{"formula": "CuAlS2 doped to 10^15 cm⁻³ with zinc and prepared at a growth temperature of 350 °C, a copper share of 0.86 and an anion share of 1", "xc": "VASP (PBEsol with hybrid band edges)", "log10 of the compensating charge density in cm⁻³": 15.41, "dopant chemical potential relative to saturation [eV]": -0.769}
{"formula": "ClV⁺ center in 3C-SiC with one side Sn, one side Ge and one back Sn atom under (−0.8, +2, 0)% strain", "xc": "r2SCAN hyperfine tensor", "¹³C anisotropic hyperfine parameter b (C1 site) [MHz]": 18.7}
{"formula": "Ir3Te6Se2", "sg": "R-3, no. 148", "xc": "DFT-r2SCAN", "volume per atom [A^3/atom]": 23.5}
{"formula": "tantalum-doped WS2 with a dopant concentration of 10^20.23 cm⁻³, annealed at 425 °C after growth at 900 °C, an anion share of 0.3 and a hydrogen partial pressure of 10^−3.5 bar", "xc": "Our DFT code (r2SCAN)", "remark": "hydrogen from H2 or its compound with the anion, whichever gives it the lower chemical potential; in holes, at the solubility limit", "log₁₀(doping limit/cm⁻³)": 20.69}
{"formula": "BaNi2As2", "sg": "P4/mmm, no. 123", "case": "(113) slab", "xc": "DFT-r2SCAN", "surface energy γ [J/m²]": 0.71}
{"formula": "OsSb2", "sg": "Pnnm", "xc": "r2SCAN+rVV10", "volume per atom [A^3/atom]": 21.4, "experiment": "volume = 21.26 Å³/atom (diffraction)"}
{"formula": "half-Heusler YNiBi", "case": "(210) slab, NSP calculation", "xc": "r2SCAN+rVV10", "surface energy γ [J/m²]": 1.48}
{"formula": "Th4CuAl7H", "sg": "P3m1, no. 156", "case": "NSP calculation", "xc": "DFT-r2SCAN", "calculated VBM–CBM gap [eV]": 0.00}
{"formula": "EuBeAsF", "sg": "R-3m, no. 166", "xc": "DFT-r2SCAN", "calculated VBM–CBM gap [eV]": 0.37}
{"formula": "SmCuO2", "sg": "R-3m, no. 166", "case": "(01-12) slab", "xc": "the study of adsorption in HSE06 (starting from r2SCAN's structures)", "HSE06 adsorption energy of CO [eV]": -0.21}
{"formula": "3C-SiC(111) Si face strained by −0.5% and fully capped with CN and CH3 groups in a 2:1 ratio", "xc": "Our DFT code (LDA)", "remark": "counted from the hydrogen-terminated face", "additional surface stress [N/m]": -3.39}
{"formula": "GaAs with 10^19.55 beryllium dopant atoms per cubic centimetre, synthesized at 900 °C with the anion share set to 0.5", "xc": "HSE (33% exact exchange) defect energies in mass action", "log10 of the p-type carrier density in 1/cm³": 19.55, "log10 of the compensating charge density in cm⁻³": 15.65, "log10 of the solid solubility limit in atoms/cm³": 20.14, "dopant chemical potential relative to saturation [eV]": -0.286}